formula & space group & case & theory & remark & result & measured \\
\hline
β-Ge$_{3}$N$_{4}$ & - & biaxially strained by +1.5% in the (0001) plane & PBEsol & - & electron band mass 0.22 m0 & - \\
Co$_{3}$In$_{2}$Pd$_{3}$Sn$_{2}$ & #25 & - & revPBE & - & net magnetic moment μ 0.3 μB/atom & - \\
In$_{2}$O$_{3}$ & #160 & - & SevenNet-l3i5+D3(BJ) (machine-learned potential) & - & energy relative to the R-3c phase 78.83 meV/atom & - \\
O$_{2}$SnZn & #99 & under 2 GPa & PBE+D3(BJ) & - & length of lattice vector a 3.854 Å; lattice parameter c 4.188 Å; mass density 5.767 g/cm³; nearest-neighbor distance averaged over all atoms 2.063 Å & - \\
InMo$_{3}$Te$_{3}$ & #176 & (11-20) plane strained biaxially by +1%, remaining dimensions unchanged & PBEsol & - & strain energy 2.098 meV/atom; mean in-plane stress σ$_{∥}$ (positive = tensile) 1.470 GPa & - \\
W3MoSe8 & P-6m2 & +3% uniaxial strain along [11-20] & rev-vdW-DF2 & - & calculated E$_{g}$ 0.8 eV & - \\
AlC$_{3}$Ta$_{2}$ & #63 & - & PBEsol & - & ΔH$_{f}$ -0.4 eV atom⁻¹ & - \\
B2 RuSc & #221 & under 6 GPa & PBEsol & - & length of lattice vector a 3.132 Å; mass density 7.892 g/cm³; nearest-neighbor distance averaged over all atoms 2.712 Å; shortest bond length from Ru to its first coordination sphere 2.712 Å; longest Ru bond length in the first coordination shell 2.712 Å; ΔV/V -3.492 % & RuSc (B2, Pm-3m) at ambient pressure: density 7.4 g/cm³; RuSc (CsCl type, Pm-3m) at ambient pressure: a = 3.203 Å \\
willemite-II N$_{4}$Si$_{3}$ & - & - & rSCAN & doubtful: it includes the strain energy of another functional's geometry & energy relative to the Fd-3m phase -59.70 meV/atom & - \\
wurtzite GaP & - & biaxially strained by +1% in the (0001) plane & PBE+D2 & - & strain energy 2.520 meV/atom; mean in-plane stress σ$_{∥}$ (positive = tensile) 1.991 GPa & - \\
Cs$_{2}$I$_{6}$LiSb & #225 & biaxially strained by +1.5% in the (001) plane & r2SCAN & - & direction-averaged hole mass m$_{h}$ (harmonic mean) 0.892 m0; strain energy 1.456 meV/atom; mean in-plane stress σ$_{∥}$ (positive = tensile) 0.344 GPa & - \\
BaCa$_{2}$O$_{9}$Ti$_{3}$ & #65 & biaxially strained by +0.5% in the (100) plane & PBEsol & - & longest Ti bond length in the first coordination shell 1.962 Å; strain perpendicular to the (100) plane -0.338 % & - \\
Na2CoGaO4 & P-3m1 & - & PBE & - & average volume per atom 10 Å^3/atom & - \\
RbZn2Al2 & I4/mmm & - & PBEsol & - & lowest optical-branch frequency at the BZ center (negative for an imaginary mode) 70.28 cm⁻¹ & - \\
Ba$_{2}$GeO$_{6}$Pb & #123 & - & r2SCAN & - & mass density 7.773 g/cm³; nearest-neighbor distance averaged over all atoms 2.152 Å; length of lattice vector a 5.775 Å; lattice parameter c 4.167 Å; Ge-site bond length averaged over the 6 nearest neighbours 1.961 Å & - \\
MgSiN2 & P3m1 & on the lattice of MgGeN2 & r2SCAN & - & calculated E$_{g}$ (direct) 1.562 eV & MgSiN2 (Pna21): smallest direct gap 6.35 eV (film, optical transmittance) \\
MAX-phase CGaTa$_{2}$ & - & - & AM05 & - & N(E) within ~0.2 eV of E$_{F}$ 0.374 states/eV per atom & - \\
SrZrO3 & Pm-3m & on the lattice of SrTiO3 & LAK & doubtful & direction-averaged hole mass m$_{h}$ (harmonic mean) 0.569 m0 & - \\
Sr2GaNbO6 & P4/mmm & - & SevenNet-l3i5 (machine-learned potential) & - & compression modulus 153 GPa & - \\
PtSe$_{4}$Sn & #156 & same cell size and shape as SnPtS$_{4}$ & r2SCAN+D3(BJ) & - & calculated E$_{g}$ 0.2 eV & - \\
1T-TiSe2 & P-3m1 & - & r2SCAN+rVV10 & - & lowest optical-branch frequency at the BZ center (negative for an imaginary mode) 133.6 cm⁻¹ & - \\
S$_{6}$SeSn$_{2}$TaTeV & #156 & biaxially strained by +1.6% in the (0001) plane & HSEsol & - & net magnetic moment μ 0.1 μB/atom & - \\
HfZrO4 & P-4m2 & -1.5% uniaxial strain along [001] & AM05 & - & average volume per atom 11 Å^3/atom & - \\
GaAlN2 & P3m1 & -1.6% biaxial strain in the (0001) plane & PET-OMAD-S (machine-learned potential) & without LO-TO splitting & ω$_{max}$(Γ) 703 cm⁻¹ & - \\
Ga$_{2}$In$_{2}$SeTe$_{3}$ & #42 & - & RPBE & - & ΔH$_{f}$ -0.3 eV atom⁻¹ & - \\
O$_{8}$Ti$_{3}$Zr & #21 & [001] axis strained uniaxially by +3% & rigid-ion Morse (force field) & - & average volume per atom 12 Å^3/atom & - \\
AgAuPt$_{2}$ & #10 & biaxially strained by -1.5% in the (001) plane & PBEsol & - & N(E) within ~0.2 eV of E$_{F}$ 0.452 states/eV per atom; strain energy 8.432 meV/atom; mean in-plane stress σ$_{∥}$ (positive = tensile) -6.024 GPa & - \\
GeSi3 & P-6m2 & +1.5% biaxial strain in the (11-20) plane & PBEsol & - & strain energy 5.728 meV/atom; mean in-plane stress σ$_{∥}$ (positive = tensile) 2.915 GPa & - \\
GeNiPdSi & #31 & biaxially strained by -0.5% in the (100) plane & revPBE & - & average volume per atom 15 Å^3/atom & - \\
BBiO$_{4}$ & #82 & - & PBEsol & doubtful & calculated E$_{g}$ 1.1 eV & - \\
Mg$_{3}$O$_{5}$Zn$_{2}$ & #139 & - & MACE-MPA-0 (machine-learned potential) & - & ΔH$_{f}$ -2.3 eV atom⁻¹ & - \\
B1 CV & - & - & PBEsol & - & average volume per atom 9 Å^3/atom & volume 9.14 Å³/atom (diffraction) \\